First-principles data

Within rev-vdW-DF2, a Nb substitutional on Sn in CdO3Sn (Pnma) (1 of 8 replaced) is found to have a calculated widest gap near the Fermi level of 1.204 eV and a calculated gap between filled and empty levels of 0.000 eV. In the lab, undoped CdO3Sn (Pnma) shows a band gap of 3.0 eV (powder).
Ga2IrZr (Cmcm) was studied in SG4, where its density of states within about 0.4 eV of the Fermi level equals 0.477 states/eV per atom.
Neutral interstitial As in Al2As2InN (I-4m2) (30-atom host supercell) was studied in r2SCAN, where its largest shift of a host atom equals 1.081 Å.
Within PBEsol, a neutral Hf vacancy (site 2 of 5) in Hf8C3N3 (P-1) (28-atom cell) is found to have a density of states within about 0.4 eV of the Fermi level of 0.374 states/eV per atom.
AuS2Sb(100) (P-1) (film 10.7 angstroms in thickness) was studied in LDA (remark: doubtful: it includes the strain energy of another functional's geometry), where its surface energy equals 0.31 J/m².
Within r2SCAN, LaPdSn2(100) (Cmcm) (film 4.5 angstroms in thickness) is found to have a work function of 3.83 eV.
Ag2BiF8Sb (I4/mmm) was studied in PET-MAD-S 1.6 (machine-learned potential), where its shear modulus (Hill average) equals 31.20 GPa, its Young's modulus (Hill average) equals 83.22 GPa, its highest zone-centre vibration of the computed cell equals 417.6 cm⁻¹, its Poisson's ratio (Hill average) equals 0.334, its longitudinal speed of sound in a polycrystal equals 4.386 km/s and its transverse speed of sound in a polycrystal equals 2.192 km/s.
Within rev-vdW-DF2, C8CoCuN12 (Cmmm) (remark: not the ground state) is found to have a reflectance at 589 nm of 12.51 %, a refractive index at 589 nm of 2.091, an extinction coefficient at 589 nm of 0.073, a refractive index at 193 nm of 1.509 and an extinction coefficient at 193 nm of 0.992.
Within WC, a Zn substitutional on Zr in cubic BaO3Zr (Pm-3m) (1 of 8 replaced) (remark: doubtful: the moment doesn't fit the electron count, so bands are partly filled on this k-mesh) is found to have a net spin moment of the cell of 1.369 μB and a largest spin moment on one atom of 0.153 μB.
LaZrTe3 (C2/m) was studied in r2SCAN+SOC (remark: doubtful: it includes the strain energy of another functional's geometry), where its formation energy equals -1.40 eV per atom.
Co2PtTi (P4/mmm) was studied in EAM (force field), where its shear modulus (Hill average) equals 61.79 GPa, its Young's modulus (Hill average) equals 167.6 GPa, its elastic constant C11 equals 257.1 GPa, its elastic constant C12 equals 165.2 GPa, its elastic constant C13 equals 174.9 GPa and its elastic constant C33 equals 211.0 GPa.
Neutral interstitial Te in CaIn2SnTe4 (P2/m) (32-atom cell, μ_i = μ_i(pure element)) was studied in r2SCAN, where its formation energy equals 1.54 eV.
Within HSE06, Al2CS(110) (I-42d) (film 8.9 angstroms in thickness) is found to have a mean distance to the nearest neighbour of 1.997 Å, a distance between the film's outermost nuclei of 7.364 Å and a shortest distance between two atoms of 1.831 Å.
Within SOGGA, the neutral N interstitial in Au5Cu3Sn8 (P3m1) (48-atom host supercell) is found to have a density of states within about 0.4 eV of the Fermi level of 0.361 states/eV per atom.
Within HSEsol, CdMgO8Si2Zn2 (Pm) (remark: doubtful: it includes the strain energy of another functional's geometry) is found to have an energy of mixing from CdZnSiO4 and MgZnSiO4 in the P2/m structure of 8.152 meV/atom.
Within HSE06, As4Ca3EuGe2 (Cm) is found to have a largest spin moment on one atom of 6.711 μB.